formula; symmetry; method; result; expt.
NbN; Fm-3m; revTPSS; K0 324 GPa; bulk modulus = 319 GPa (on a polycrystal)
K₂Mo₂O₇; P1̄; B3LYP; total (electronic + ionic) dielectric constant 11.8; static permittivity = 7.5 (triclinic, ceramic, microwave frequency, sintered at 460 °C)
gamma-CuI; F-43m; r2SCAN; volume per atom 27.3 Å³ per atom; volume = 27.74 Å³/atom (diffraction)
La₅Si₃; I4/mcm; vdW-DF3-opt2; "a-axis length 7.968 angstrom; c lattice constant 13.675 angstrom"; a = 7.95, c = 14.04 Å (Cr5B3 type)